DFT results

With PET-MAD-S 1.6 (machine-learned potential), we obtain for PbCdSn2Se4 [#69] a volume per atom of 26.8 Å3/atom.

Calculations on B5AlP5As [P3m1] (-3% uniaxial strain along [11-20]) with PET-OMat-S (machine-learned potential) yield a volume per atom of 13.1 Å3/atom.

Calculations on NiAgBi4 [#123] with SevenNet-l3i5 (machine-learned potential) yield a volume per atom of 27.5 Å3/atom.

In experiments on unstrained VSe (P63/mmc), the volume is 16.59 Å³/atom (diffraction). Calculations on VSe [#194] (biaxially strained by +2.4% in the (10-10) plane) with MACE-MPA-0 (machine-learned potential) (remark: not the ground state) yield a volume per atom of 18.1 Å3/atom.

Calculations on Cu5AuAg2In6Sn2 [#42] (biaxially strained by +1.2% in the (010) plane) with GGA-PBEsol yield a volume per atom of 18.8 Å3/atom.

In the lab, Ni2MnSb (Fm-3m) shows a volume of 13.50 Å³/atom (diffraction). With GGA-PBEsol, we obtain for Ni2MnSb [#221] a volume per atom of 13.8 Å3/atom.

Measurements on unstrained BaRuO3 (R-3m) find a volume of 13.78 Å³/atom (diffraction). Calculations on nine-layer rhombohedral BaRuO3 (biaxially strained by +2% in the (0001) plane) with SevenNet-0 (machine-learned potential) yield a volume per atom of 14.7 Å3/atom.

With SevenNet-0+D3(BJ) (machine-learned potential), we obtain for BeCdSiO4 [#82] a volume per atom of 11.4 Å3/atom.

With MACE-MPA-0 (machine-learned potential), we obtain for RhCo3Ni2Pt6 [#139] a volume per atom of 13.8 Å3/atom.

Calculations on Au7Cu2In2 [Immm] with MACE-MPA-0 (machine-learned potential) yield a volume per atom of 18.5 Å3/atom.

Calculations on CoIn3Ni4 [#123] with PET-OMat-S (machine-learned potential) yield a volume per atom of 14.4 Å3/atom.

Calculations on GaN4 [#12] with r²SCAN yield a volume per atom of 9.5 Å3/atom.

Measurements on NbO (Pm-3m) find a volume of 12.44 Å³/atom (diffraction). Calculations on NbO [#221] with r²SCAN yield a volume per atom of 12.5 Å3/atom.

With HSE, we obtain for AgInGa5 [P4/mmm] (-2.4% biaxial strain in the (110) plane) a volume per atom of 20.2 Å3/atom.

As measured, LaCrO3 (R-3c) has a volume of 11.79 Å³/atom (diffraction). With r²SCAN, we obtain for rhombohedral perovskite LaCrO3 a volume per atom of 11.7 Å3/atom.

With HSE, we obtain for RhPt2Cu4Ni [#139] (biaxially strained by -0.5% in the (001) plane) a volume per atom of 12.9 Å3/atom.

When CoSe2 (Pa-3) at ambient pressure is measured, the volume is 16.76 Å³/atom (diffraction). With PET-MAD-S 1.6 (machine-learned potential), we obtain for CoSe2 [#12] (at 6 GPa) a volume per atom of 16.2 Å3/atom.

With r²SCAN, we obtain for Ba2CaN2 [#139] a volume per atom of 25.9 Å3/atom.

Calculations on La4Ag2PbGa [#166] (+3.6% uniaxial deformation along [11-20]) with MACE-MPA-0 (machine-learned potential) yield a volume per atom of 29.2 Å3/atom.

With r²SCAN, we obtain for Zr8Co2N [#12] (+2.4% uniaxial deformation along [010]) a volume per atom of 19.1 Å3/atom.

Calculations on TmCuGe [#186] with r²SCAN (remark: doubtful) yield a volume per atom of 19.1 Å3/atom.

Experiment gives unstrained Bi2Se2Te (R-3m) a volume of 29.43 Å³/atom (diffraction). With r2SCAN+D3(BJ), we obtain for skippenite (Bi2Se2Te) [R-3m] (+2.4% uniaxial strain along [0001]) a volume per atom of 31.3 Å3/atom.

Calculations on CdSr2RhO5 [#71] with GGA-PBEsol yield a volume per atom of 14.0 Å3/atom.

Calculations on Pu3Al [#99] with GGA-PBEsol yield a volume per atom of 19.5 Å3/atom.